* Ti2TaWN2 (space group P4mm): PBEsol elastic stiffness coefficient c33 283.5 GPa, elastic stiffness coefficient c44 99.81 GPa, Poisson's ratio νH in the Hill approximation 0.297, longitudinal sound velocity vl (polycrystalline) 5.876 km/s, polycrystalline transverse sound velocity 3.159 km/s, θD from elastic constants 458.3 K
* InB3P4 (space group P-4m2): PBEsol elastic stiffness coefficient c33 257.0 GPa, elastic stiffness coefficient c44 92.27 GPa, Poisson's ratio νH in the Hill approximation 0.239, HV (empirical estimate) 12.42 GPa, longitudinal sound velocity vl (polycrystalline) 7.800 km/s, polycrystalline transverse sound velocity 4.569 km/s
* gallium fluoride (space group R-3c): PBEsol elastic stiffness coefficient c33 132.7 GPa, elastic stiffness coefficient c44 66.42 GPa, Poisson's ratio νH in the Hill approximation 0.087, longitudinal sound velocity vl (polycrystalline) 4.729 km/s, polycrystalline transverse sound velocity 3.180 km/s, θD from elastic constants 455.2 K
* hcp Sc (space group P63/mmc): PBEsol elastic stiffness coefficient c33 106.3 GPa, elastic stiffness coefficient c44 32.15 GPa, Poisson's ratio νH in the Hill approximation 0.252, longitudinal sound velocity vl (polycrystalline) 5.718 km/s, polycrystalline transverse sound velocity 3.292 km/s, θD from elastic constants 379.2 K; vs lab value: C33 = 107 GPa (hexagonal, single crystal, 298 K), C44 = 27.7 GPa (hcp, single crystal, 298 K), Poisson's ratio = 0.279 (α), longitudinal speed of sound = 5.57 km/s, transverse speed of sound = 3.07 km/s (polycrystal, transducer transit time), Debye temperature = 359 K
* wurtzite BeO (space group P63mc), at 5 GPa: PBEsol elastic stiffness coefficient c33 504.9 GPa, elastic stiffness coefficient c44 140.2 GPa, Poisson's ratio νH in the Hill approximation 0.228, longitudinal sound velocity vl (polycrystalline) 12.06 km/s, polycrystalline transverse sound velocity 7.160 km/s, θD from elastic constants 1250 K; vs lab value: BeO (P63mc) at ambient pressure: Poisson's ratio = 0.26 (ceramic, 99.5% BeO), longitudinal speed of sound = 11910 m/s (porosity 0.006), Debye temperature = 1173 K; BeO (bromellite, P63mc) at ambient pressure: C33 = 492 GPa, C44 = 147.7 GPa (single crystal); BeO (wurtzite, P63mc) at ambient pressure: transverse speed of sound = 7.411 km/s (298 K, Hill average of single-crystal elastic constants, ultrasonic pulse)
* HfTi2N3 (space group I4/mmm): PBEsol elastic stiffness coefficient c33 571.4 GPa, elastic stiffness coefficient c44 146.1 GPa, ħω_p (directional average) 6.709 eV, bare in-plane plasma frequency ωp,ab 7.771 eV, ωp ∥ c 3.777 eV, direction-averaged ρλ 7.893 10⁻¹⁶ Ω m²
* Ti2VCN2 (space group P3m1): PBEsol elastic stiffness coefficient c33 542.0 GPa, elastic stiffness coefficient c44 229.2 GPa, ħω_p (directional average) 5.225 eV, bare in-plane plasma frequency ωp,ab 5.246 eV, ωp ∥ c 5.183 eV, direction-averaged ρλ 9.093 10⁻¹⁶ Ω m²
* BaClI (space group P4/nmm): PBEsol elastic stiffness coefficient c33 49.60 GPa, elastic stiffness coefficient c44 13.00 GPa, Poisson's ratio νH in the Hill approximation 0.303, longitudinal sound velocity vl (polycrystalline) 3.099 km/s, polycrystalline transverse sound velocity 1.649 km/s, θD from elastic constants 169.3 K
* rhombohedral germanium telluride, +0.75% biaxial strain in the (0001) plane: PBEsol elastic stiffness coefficient c33 55.89 GPa, elastic stiffness coefficient c44 35.84 GPa, strain energy per atom 0.912 meV/atom, mean in-plane stress σ∥ (positive = tensile) 0.740 GPa, Poisson's ratio νH in the Hill approximation 0.206, longitudinal sound velocity vl (polycrystalline) 3.656 km/s; vs lab value: unstrained GeTe (rhombohedral, R3m): Poisson's ratio = 0.25 (ceramic, 300 K, derived from ultrasonic sound velocities), longitudinal speed of sound = 3.384 km/s (ceramic, 300 K, ultrasonic flaw detector)
* GaAlP2 (space group P3m1), -2% biaxial strain in the (0001) plane: PBEsol elastic stiffness coefficient c33 196.2 GPa, elastic stiffness coefficient c44 37.32 GPa, strain energy per atom 10.25 meV/atom, mean in-plane stress σ∥ (positive = tensile) -4.131 GPa, Poisson's ratio νH in the Hill approximation 0.286, longitudinal sound velocity vl (polycrystalline) 6.936 km/s
* InBN2 (space group P-4m2), +0.5% biaxial strain in the (001) plane: PBEsol elastic stiffness coefficient c33 417.5 GPa, elastic stiffness coefficient c44 118.9 GPa, strain energy per atom 0.463 meV/atom, mean in-plane stress σ∥ (positive = tensile) 1.739 GPa, Poisson's ratio νH in the Hill approximation 0.275, longitudinal sound velocity vl (polycrystalline) 7.549 km/s
* HfNb3N4 (space group P-6m2): PBEsol elastic stiffness coefficient c33 652.6 GPa, elastic stiffness coefficient c44 179.1 GPa, Poisson's ratio νH in the Hill approximation 0.245, longitudinal sound velocity vl (polycrystalline) 7.677 km/s, polycrystalline transverse sound velocity 4.464 km/s, θD from elastic constants 670.0 K
* HfMoSi4 (space group P4/mmm): PBEsol elastic stiffness coefficient c33 354.6 GPa, elastic stiffness coefficient c44 181.8 GPa, ħω_p (directional average) 4.787 eV, bare in-plane plasma frequency ωp,ab 5.369 eV, ωp ∥ c 3.329 eV, direction-averaged ρλ 15.52 10⁻¹⁶ Ω m²
* HfZr2TiN4 (space group P4/mmm): r²SCAN elastic stiffness coefficient c33 587.7 GPa, elastic stiffness coefficient c44 134.6 GPa, Poisson's ratio νH in the Hill approximation 0.242, longitudinal sound velocity vl (polycrystalline) 7.665 km/s, polycrystalline transverse sound velocity 4.470 km/s, θD from elastic constants 655.8 K
* B3N2As (space group I-4m2), -0.8% biaxial strain in the (001) plane: PBEsol elastic stiffness coefficient c33 541.6 GPa, elastic stiffness coefficient c44 257.6 GPa, strain energy per atom 1.828 meV/atom, mean in-plane stress σ∥ (positive = tensile) -4.570 GPa, Poisson's ratio νH in the Hill approximation 0.168, longitudinal sound velocity vl (polycrystalline) 11.05 km/s
* NiAs-type nickel(II) telluride (space group P6_3/mmc): PBE elastic stiffness coefficient c33 144.9 GPa, elastic stiffness coefficient c44 33.05 GPa, Poisson's ratio νH in the Hill approximation 0.338, longitudinal sound velocity vl (polycrystalline) 4.289 km/s, polycrystalline transverse sound velocity 2.124 km/s, θD from elastic constants 266.0 K
* Ge3C (space group P-4m2): GFN1-xTB (tight binding) elastic stiffness coefficient c33 152.2 GPa, elastic stiffness coefficient c44 50.01 GPa, Poisson's ratio νH in the Hill approximation 0.290, HV (empirical estimate) 7.056 GPa, longitudinal sound velocity vl (polycrystalline) 5.499 km/s, polycrystalline transverse sound velocity 2.991 km/s
* wurtzite magnesium telluride: PBEsol elastic stiffness coefficient c33 56.20 GPa, elastic stiffness coefficient c44 9.84 GPa, Poisson's ratio νH in the Hill approximation 0.362, longitudinal sound velocity vl (polycrystalline) 3.688 km/s, polycrystalline transverse sound velocity 1.717 km/s, θD from elastic constants 178.7 K
* InGaN2 (space group P-4m2), -2.4% uniaxial strain along [001]: PBEsol elastic stiffness coefficient c33 206.0 GPa, elastic stiffness coefficient c44 105.6 GPa, strain energy per atom 2.870 meV/atom, Poisson's ratio νH in the Hill approximation 0.306, longitudinal sound velocity vl (polycrystalline) 6.234 km/s, polycrystalline transverse sound velocity 3.295 km/s
* BGaP2 (space group P-4m2): LDA elastic stiffness coefficient c33 238.2 GPa, elastic stiffness coefficient c44 105.2 GPa, Poisson's ratio νH in the Hill approximation 0.214, HV (empirical estimate) 13.17 GPa, longitudinal sound velocity vl (polycrystalline) 7.830 km/s, polycrystalline transverse sound velocity 4.722 km/s
* ScAu4 (space group I4/m): PBEsol elastic stiffness coefficient c33 201.0 GPa, elastic stiffness coefficient c44 74.05 GPa, Poisson's ratio νH in the Hill approximation 0.355, longitudinal sound velocity vl (polycrystalline) 3.736 km/s, polycrystalline transverse sound velocity 1.773 km/s, θD from elastic constants 230.0 K
* CdCSe3 (space group R-3c): PBEsol elastic stiffness coefficient c33 45.20 GPa, elastic stiffness coefficient c44 11.92 GPa, Poisson's ratio νH in the Hill approximation 0.357, longitudinal sound velocity vl (polycrystalline) 3.526 km/s, polycrystalline transverse sound velocity 1.661 km/s, θD from elastic constants 196.0 K
* TiMo2Pt (space group P4_2/mmc): PBEsol elastic stiffness coefficient c33 435.6 GPa, elastic stiffness coefficient c44 57.79 GPa, Poisson's ratio νH in the Hill approximation 0.338, longitudinal sound velocity vl (polycrystalline) 5.603 km/s, polycrystalline transverse sound velocity 2.773 km/s, θD from elastic constants 373.6 K
* lithium borocarbide (space group P6_3/mmc): PBEsol elastic stiffness coefficient c33 191.5 GPa, elastic stiffness coefficient c44 56.49 GPa, Poisson's ratio νH in the Hill approximation 0.163, longitudinal sound velocity vl (polycrystalline) 12.42 km/s, polycrystalline transverse sound velocity 7.879 km/s, θD from elastic constants 1317 K
* Ruddlesden-Popper barium orthostannate: PBEsol elastic stiffness coefficient c33 204.6 GPa, elastic stiffness coefficient c44 42.77 GPa, Poisson's ratio νH in the Hill approximation 0.287, longitudinal sound velocity vl (polycrystalline) 5.225 km/s, polycrystalline transverse sound velocity 2.856 km/s, θD from elastic constants 374.6 K
* C40 tantalum disilicide: PBEsol elastic stiffness coefficient c33 488.3 GPa, elastic stiffness coefficient c44 141.3 GPa, Poisson's ratio νH in the Hill approximation 0.195, longitudinal sound velocity vl (polycrystalline) 6.607 km/s, polycrystalline transverse sound velocity 4.069 km/s, θD from elastic constants 550.4 K; vs lab value: C33 = 467.7 GPa (resonant ultrasound spectroscopy), C44 = 143.7 GPa (295 K, resonant ultrasound spectroscopy), Poisson's ratio = 0.1892 (single crystal, resonant ultrasound spectroscopy), Debye temperature = 552 K (from elastic constants, resonant ultrasound)
* ScCo2Si2 (space group I4/mmm): PBEsol elastic stiffness coefficient c33 302.6 GPa, elastic stiffness coefficient c44 101.1 GPa, Poisson's ratio νH in the Hill approximation 0.262, longitudinal sound velocity vl (polycrystalline) 7.410 km/s, polycrystalline transverse sound velocity 4.210 km/s, θD from elastic constants 588.8 K
* TiMoC (space group I-4m2): PBEsol elastic stiffness coefficient c33 275.5 GPa, elastic stiffness coefficient c44 93.89 GPa, ħω_p (directional average) 3.153 eV, bare in-plane plasma frequency ωp,ab 3.235 eV, ωp ∥ c 2.980 eV, direction-averaged ρλ 14.77 10⁻¹⁶ Ω m²
* CdZn2S2Se (space group I-4m2): LDA elastic stiffness coefficient c33 99.35 GPa, elastic stiffness coefficient c44 38.17 GPa, Poisson's ratio νH in the Hill approximation 0.333, longitudinal sound velocity vl (polycrystalline) 4.713 km/s, polycrystalline transverse sound velocity 2.361 km/s, θD from elastic constants 283.4 K
* wurtzite boron nitride, at 8 GPa: PBEsol elastic stiffness coefficient c33 1115 GPa, elastic stiffness coefficient c44 341.7 GPa, Poisson's ratio νH in the Hill approximation 0.134, longitudinal sound velocity vl (polycrystalline) 16.33 km/s, polycrystalline transverse sound velocity 10.62 km/s, θD from elastic constants 1933 K; vs lab value: BN (cubic, F-43m) at ambient pressure: Poisson's ratio = 0.15; BN (wurtzite, P63mc) at ambient pressure: longitudinal speed of sound = 16000 m/s, or 16 km/s (orientational average, inelastic X-ray scattering), transverse speed of sound = 11450 m/s, or 11.45 km/s (orientational average, inelastic X-ray scattering), Debye temperature = 1400 K (300 K)
* CdAlGaS4 (space group I-4): PBEsol elastic stiffness coefficient c33 56.35 GPa, elastic stiffness coefficient c44 34.08 GPa, frequency of the highest optical mode at Γ in the computed cell 443.1 cm^-1, ΔH_mix relative to CdGa2S4 (I-4) and CdAl2S4 (I-4) 0.577 meV/atom, Poisson's ratio νH in the Hill approximation 0.268, longitudinal sound velocity vl (polycrystalline) 4.452 km/s
* Ca2PI (space group R-3m): PBEsol elastic stiffness coefficient c33 57.06 GPa, elastic stiffness coefficient c44 20.92 GPa, Poisson's ratio νH in the Hill approximation 0.240, longitudinal sound velocity vl (polycrystalline) 4.426 km/s, polycrystalline transverse sound velocity 2.589 km/s, θD from elastic constants 279.4 K